Calculated properties

Formula	Space group	Case	measured	Method	Result
Pb4Sb2S5Te2	R-3m	-2.4% uniaxial strain along [1-100], other dimensions held	-	vdW-DF-cx	calculated smallest direct gap 0.205 eV
ordered Nb0.5Ta0.5C	#166	on the lattice of HfTaC2	-	PBE	density of states within about 0.2 eV of the Fermi level 0.354 states/eV per atom; mean Fermi velocity 7.146 10⁵ m/s
Sc3PO7	#160	-	-	HSE06	calculated smallest direct gap 6.944 eV
AuNiMn2Sb2	#160	+0.5% biaxial strain in the (0001) plane	-	PBE	strain normal to the (0001) plane -0.455 %
WHfO5	#51	-	-	PBEsol	longest distance from Hf to its first shell of neighbours 2.468 Å
rock-salt SnS	Fm-3m	on the lattice of PbS	unstrained SnS (Pnma): shear modulus = 23.11 GPa (polycrystal, 97% dense, ultrasonic speeds), Young's modulus = 39.6 GPa (ultrasonic pulse echo), Poisson's ratio = 0.37 (ultrasonic pulse echo)	r²SCAN	shear modulus (Hill average) 29.30 GPa; Young's modulus (Hill average) 71.30 GPa; elastic constant C11 100.2 GPa; elastic constant C12 12.86 GPa; elastic constant C44 22.31 GPa; Poisson's ratio (Hill average) 0.217
CrNdSe3	#62	-	-	PBE	formation energy -1.50 eV/atom
Ga5CoY	#123	-	-	PBEsol+SOC	density of states within about 0.2 eV of the Fermi level 0.292 states/eV per atom
B2 TiAu	Pm-3m	-	volume = 17.23 Å³/atom (diffraction)	PW91	volume 17.6 Å³/atom
ordered PbTe0.5S0.5	#166	-	-	vdW-DF-cx	calculated band gap 0.61 eV
titania (TiO2)	#227	-	TiO2 (phase not stated): formation enthalpy = -939.7 kJ/mol, or -3.246 eV/atom (298.15 K)	SevenNet-l3i5 (machine-learned potential)	formation energy -3.02 eV/atom
Al8Mn4Zr	#139	at 4 GPa	-	LAK	density of states within about 0.4 eV of the Fermi level 0.468 states/eV per atom
sulphur (S)	#152	-	-	PBEsol+D3	hole mass (harmonic mean over directions) 0.765 m_e
AlCo2W	#123	on the lattice of NbCo2Al	-	PBE	density of states within about 0.2 eV of the Fermi level 0.591 states/eV per atom; mean Fermi velocity 3.453 10⁵ m/s
1T-platinum(IV) selenide	#164	-	volume = 20.18 Å³/atom (diffraction)	LDA	volume 19.2 Å³/atom
MoW2	#69	+1.5% uniaxial strain along [010], other dimensions held	-	r²SCAN	density of states within about 0.2 eV of the Fermi level 0.443 states/eV per atom; mean Fermi velocity 7.851 10⁵ m/s; energy relative to the unstrained cell 5.599 meV/atom; uniaxial stress, positive in tension 7.536 GPa
MoTaSe4	#187	-	-	optB88-vdW	formation energy -0.73 eV/atom
AlGa4InP6	#8	-	-	PET-OMat-S (machine-learned potential)	lowest optical phonon at the zone centre (negative if imaginary) 56.07 cm⁻¹
CdMg4S4Te	R3m	-	-	PBE	formation energy -1.16 eV/atom
ordered Hf0.5Ti0.5Ge0.5Si1.5	#5	+1.2% biaxial strain in the (001) plane	-	PBEsol	density of states within about 0.2 eV of the Fermi level 0.347 states/eV per atom
wurtzite aluminium nitride	-	+1.6% biaxial strain in the (10-10) plane	unstrained AlN (P63mc): static permittivity = 9	LDA	static dielectric constant 8.6
CoCr6Mo	#187	-	-	MACE-MPA-0 (machine-learned potential)	formation energy 0.35 eV/atom
half-Heusler MnIrSb	#216	-	-	PBE	bulk modulus 126 GPa
Ge2Si	#31	-	-	PBE	formation energy 0.04 eV/atom